[r2SCAN] Mn6CoAl3 (R-3m): maximum on-site magnetic moment = 3.59 Bohr magnetons, saturation magnetic polarisation Js = 0.48 T, absolute spin polarisation at the Fermi level = 30 %
[r2SCAN] Co2IrPd2 (P-6m2) (remark: the magnetic order is undecided): maximum on-site magnetic moment = 2.26 Bohr magnetons, saturation magnetic polarisation Js = 0.94 T, absolute spin polarisation at the Fermi level = 67 %, ferromagnetic stabilization energy relative to the lowest competing magnetic order = 2 meV per magnetic atom
[r2SCAN] Cs2Te (Pnma): magnetic moment per atom = 0.0 μB per atom
[r2SCAN+rVV10] Cs6GaBi3 (P21/m): cell volume per atom = 45 Å³ per atom
[r2SCAN+rVV10] K2TeI6 (P42/m): magnetic moment per atom = 0.0 μB per atom
[r2SCAN+rVV10] TlPbF3 (R3c): E_f = -2.3 eV/atom
[r2SCAN] AgCdAs (Pnma): mass density = 7.88 g cm⁻³, ΔE vs. competing phases = 88 meV/atom, cohesive energy Ec = 2.29 eV/atom, DOS at EF = 0.04 per eV per atom
[HSE06] Lu2TeO6 (P-31c): computed electronic band gap = 5.0 eV
[HSE06] CsCr3O8 (P-3m1): cell volume per atom = 17 Å³ per atom; vs experiment: CsCr3O8 (Pnma): volume 15.12 Å³/atom (diffraction)
[r2SCAN] CaV2F6 (Fddd): mass density = 3.51 g cm⁻³, ΔE vs. competing phases = 34 meV/atom, cohesive energy Ec = 5.26 eV/atom
[r2SCAN] NiRe2O6 (P21/c): magnetic moment per atom = 0.0 μB per atom
[r2SCAN] ZrTaP2 (P63/mmc): magnetic moment per atom = 0.0 μB per atom
[PBE+MBD] Se8IBr (P1), scheme: MBD, parts: molecules: average atomic volume from MBD-corrected PBE = 28.89 Å³ per atom, lattice energy from PBE with many-body dispersion = 157.6 kJ/mol
[r2SCAN] LiPbF3 (P63): magnetic moment per atom = 0.0 μB per atom
[r2SCAN] MgPt2Al (Fm-3m): mass density = 12.37 g cm⁻³, ΔE vs. competing phases = 54 meV/atom, cohesive energy Ec = 5.14 eV/atom, DOS at EF = 0.37 per eV per atom
[r2SCAN] Os2ReO6 (P42/mnm): E_f = -1.2 eV/atom
[r2SCAN] CaV2As2 (I4/mmm): computed electronic band gap = 0.0 eV
[r2SCAN] Cs2GeBr4 (I4/mmm): E_f = -1.5 eV/atom
[LDA] LaNiAl2 (Cmcm), compare: elements: computed Eg (LDA) = 0.00 eV
[r2SCAN+rVV10] Ac3Au3Sb4 (I-43d): mass density = 10.40 g cm⁻³, cohesive energy Ec = 4.49 eV/atom
[r2SCAN] EuIr3P (I4mm): maximum on-site magnetic moment = 6.50 Bohr magnetons, saturation magnetic polarisation Js = 0.82 T, absolute spin polarisation at the Fermi level = 41 %, ferromagnetic stabilization energy relative to the lowest competing magnetic order = 30 meV per magnetic atom
[DD-r2SCANH] ScB3O6 (P63/m): computed electronic band gap = 8.5 eV
[HSE06] PbBiO2Cl (Cmcm): E_f = -1.2 eV/atom
[r2SCAN] TlCr4VS8 (Cm): cell volume per atom = 19 Å³ per atom